[r²SCAN] HfTi2SiC4 in P3m1: conduction-band effective mass = 0.68 m_0
[HSE06] Pt4NiAu in P4/mmm (remark: doubtful): volume per atom = 15.0 A^3/atom
[r²SCAN] BaBeGeO4 in Cm: density = 4.649 g/cc, mean distance to the closest neighbouring atom = 1.785 Å, a = 8.914 Å, unit-cell edge length b = 5.396 Å, cell parameter along the c axis = 5.078 Å, β (conventional cell) = 124.1 degrees
[sX-LDA] Ag4Cd2Si2SeS7 in Pm (remark: doubtful: it includes the strain energy of another functional's geometry): Ag2CdSiS4–Ag2CdSiSe4 mixing energy (Pmn21 endmembers as reference) = 4.354 meV atom⁻¹
[LDA] moncheite (PtTe2), +1% uniaxial strain parallel to [11-20] (remark: without LO-TO splitting): highest phonon wavenumber at q = 0 (without LO–TO splitting) = 171 cm⁻¹
[PET-MAD-S 1.6 (machine-learned potential)] Ti4WMo3C4 in R3m (remark: doubtful: the cell is unstable against strain in DFT): bulk elastic modulus = 217 GPa
[PBEsol] Mg2Zn3S4Se in Imm2: lowest zone-center optical phonon frequency (negative if imaginary) = 47.48 cm⁻¹, orientationally averaged electronic relative permittivity ε_r,∞ = 5.435, n_∞ (orientational average) = 2.331
[r²SCAN] alpha-NaFeO2-type SrHfN2: a = 3.336 Å, cell parameter along the c axis = 17.71 Å, density = 8.586 g/cc, mean distance to the closest neighbouring atom = 2.345 Å [lab value: a = 3.345, c = 17.678 Å (powder X-ray diffraction)]
[r²SCAN] MgGeS3 in R-3: volume per atom = 19.0 A^3/atom
[DD-RSH-CAM+SOC] SrCa2SSe2 in Immm, -2.4% (001) biaxial strain: theoretical minimum direct band gap = 4.039 eV
[MS2] Ba2AlSi3 in Imm2, in the Ca2AlSi3 lattice: electronic density of states near the Fermi level (within about 0.2 eV) = 0.415 states/eV per atom
[HSEsol] BaPd2Zn in R-3m: electronic density of states near the Fermi level (within about 0.2 eV) = 0.330 states/eV per atom, average Fermi velocity = 7.430 10⁵ m/s
[PBEsol] CaLuSe2 in R-3m: electronic density of states near the Fermi level (within about 0.2 eV) = 0.335 states/eV per atom, average Fermi velocity = 6.813 10⁵ m/s, G_VRH = 43.59 GPa, E_VRH = 108.4 GPa, elastic stiffness c11 = 126.0 GPa, elastic stiffness c12 = 33.61 GPa
[PBEsol] Rh2IrSb in I4/mmm, in the Rh2CoSb lattice: lowest zone-center optical phonon frequency (negative if imaginary) = 160.1 cm⁻¹
[HSE12s] TaPt2 in Cmcm: electronic density of states near the Fermi level (within about 0.2 eV) = 0.280 states/eV per atom
[r²SCAN] Cu4PtAl5 in P4/mmm: volume per atom = 13.3 A^3/atom
[AM05] Mg3TiRh4 in P4/mmm: electronic density of states near the Fermi level (within about 0.2 eV) = 0.387 states/eV per atom
[PBEsol] TiHfCN in Pmm2, in the TiNbCN lattice: electronic density of states near the Fermi level (within about 0.2 eV) = 0.638 states/eV per atom, average Fermi velocity = 2.789 10⁵ m/s, orientationally averaged unscreened plasma frequency = 3.845 eV, directionally averaged resistivity–mean free path product = 10.77 10⁻¹⁶ Ω m²
[PBEsol] Mg3Sc4Al in P4/mmm: volume per atom = 21.6 A^3/atom
[r²SCAN] RbTlSiSe3 in P1: orientationally averaged electronic relative permittivity ε_r,∞ = 5.046, n_∞ (orientational average) = 2.246
[r²SCAN] Sr2NiAu3Zn4 in Amm2: average distance from Ni to its 5 nearest neighbors = 2.431 Å
[HSE03] Zn4AsPN6 in Cm, +2% (010) biaxial strain: theoretical band gap E_g = 2.97 eV
[rVV10] NbWSe4 in Cm: lowest zone-center optical phonon frequency (negative if imaginary) = 92.24 cm⁻¹
[PBEsol] CaBa3 in Fm-3m: electronic density of states near the Fermi level (within about 0.2 eV) = 1.627 states/eV per atom, average Fermi velocity = 2.134 10⁵ m/s, G_VRH = 5.78 GPa, E_VRH = 14.64 GPa, elastic stiffness c11 = 12.96 GPa, elastic stiffness c12 = 9.18 GPa
[MACE-MPA-0 (machine-learned potential)] Si6GeC5 in P31m, applied [1-100]–[0001] shear of +3% (remark: without LO-TO splitting): highest phonon wavenumber at q = 0 (without LO–TO splitting) = 705 cm⁻¹
[r²SCAN] V2MoO8 in Cmm2, +1% uniaxial strain parallel to [001]: volume per atom = 13.2 A^3/atom [lab value: unstrained V2MoO8 (Cmm2): volume 13.18 Å³/atom (diffraction)]
[SevenNet-l3i5 (machine-learned potential)] Pt2Cu3 in R-3m, +1.2% (0001) biaxial strain: lowest zone-center optical phonon frequency (negative if imaginary) = 49.69 cm⁻¹
[r²SCAN] BaSrAgBi in F-43m, on the lattice of BaCaAgBi: mean distance to the closest neighbouring atom = 3.489 Å, average Sr-site bond length (8 nearest neighbors) = 3.489 Å
[PET-OMat-S (machine-learned potential)] Ba2Au in P-3m1, applied [11-20]–[0001] shear of +3% (remark: without LO-TO splitting): highest phonon wavenumber at q = 0 (without LO–TO splitting) = 107 cm⁻¹
[HISS] MgAg2SiS4 in I-4: Debye temperature derived from elastic moduli = 272.5 K
[PET-OMat-S (machine-learned potential)] In2Al2As3Bi in Pmm2: lowest zone-center optical phonon frequency (negative if imaginary) = 34.18 cm⁻¹, average lattice thermal conductivity at 300 K = 6.103 W/m-K, average lattice thermal conductivity of the isotopically pure crystal at 300 K = 6.108 W/m-K
[r²SCAN] FrBe2BO3F2 in R32: lowest zone-center optical phonon frequency (negative if imaginary) = 62.89 cm⁻¹, orientationally averaged electronic relative permittivity ε_r,∞ = 2.309, n_∞ (orientational average) = 1.520, signed birefringence (n_ε − n_ω) = -0.056